Task: estimate the Stillinger-Weber (force field) result for Hg<sub>3</sub>Zn<sub>5</sub>S<sub>8</sub> (mercury zinc sulfide) in No. 6 (+2% strain applied along the [010] axis).
Answer: volume 21.9 Å³/atom

Q: What does DFT (LDA) give for WSnTe<sub>4</sub> (tungsten tin telluride) in No. 187?
A: The density of states within about 0.2 eV of the Fermi level is 0.393 states/eV per atom.

Task: estimate the PET-OMat-S (machine-learned potential) result for intermetallic MnRuPtGa in No. 216.
Answer: volume 14.2 Å³/atom

Q: What does PET-OMat-S (machine-learned potential) give for MoGa4 in Immm?
A: The energy of formation is 0.10 eV/atom.

Task: estimate the r2SCAN+rVV10 result for TiNb<sub>3</sub>O<sub>8</sub> (titanium niobium oxide) in No. 71 ((001) plane strained biaxially by -3%).
Answer: density of states within about 0.4 eV of the Fermi level 0.270 states/eV per atom

Task: estimate the DFT (PBEsol) result for HfZrTi<sub>2</sub>O<sub>8</sub> (hafnium zirconium titanium oxide) in No. 25 (+1.2% strain applied along the [001] axis).
Answer: energy relative to the unstrained cell 0.717 meV/atom and uniaxial stress, positive in tension 1.531 GPa

Q: What does DFT (PBE) give for ZnPdO2 in Pmna?
A: The bulk modulus is 141 GPa.

Task: estimate the Stillinger-Weber (force field) result for Cd<sub>6</sub>SSe<sub>2</sub>Te<sub>3</sub> in No. 8.
Answer: bulk modulus 48 GPa

Q: What does hybrid DFT (HSE06) give for MgMnF<sub>4</sub> (magnesium manganese fluoride) in No. 65 (+3% strain applied along the [010] axis)?
A: The largest spin moment on one atom is 4.651 μB.

Task: estimate the rev-vdW-DF2 result for MgGeCS in Pmm2.
Answer: calculated band gap 0.49 eV

Task: estimate the DFT (PBEsol) result for In<sub>3</sub>AsSb<sub>2</sub> in No. 119.
Answer: volume 32.5 Å³/atom

Q: What does PBE0@PBE give for Ba<sub>2</sub>HfZrO<sub>6</sub> (barium hafnium zirconium oxide) in No. 123 (at 4.5 GPa)?
A: The calculated band gap is 5.94 eV.

Task: estimate the DFT (PBEsol) result for cristobalite-type BPO4 in I-4 (+1.6% biaxial strain in the (001) plane, other dimensions held).
Answer: lowest optical phonon at the zone centre (negative if imaginary) 211.4 cm⁻¹, mean electronic relative permittivity 2.594, long-wavelength refractive index (mean over directions) 1.611 and birefringence (extraordinary less ordinary index) 0.003
Experimentally, unstrained BPO4 (I-4) has a size of the birefringence of 0.0052 (at 1014 nm). Experimentally, unstrained BPO4 (high-cristobalite type, I-4) has a refractive index of 1.597 (at 589 nm, mean index). Experimentally, unstrained BPO4 (tetragonal I-4) has an electronic permittivity of 2.7 (single crystal, in the basal plane, 300 K, FTIR reflectivity).

Task: estimate the revPBE result for BaTiTe<sub>2</sub>H<sub>2</sub> in No. 25 ((100) plane strained biaxially by +2.25%) (remark: doubtful: the gap is so narrow that the bands may be crossed or inverted).
Answer: calculated smallest direct gap 0.155 eV

Q: What does HSE06@PBE give for BaPt2S3 in P41212?
A: The calculated band gap is 1.96 eV.

Q: What does GW (G0W0@PBEsol) give for CaZnC<sub>2</sub>O<sub>6</sub> in No. 148?
A: The calculated smallest direct gap is 7.856 eV.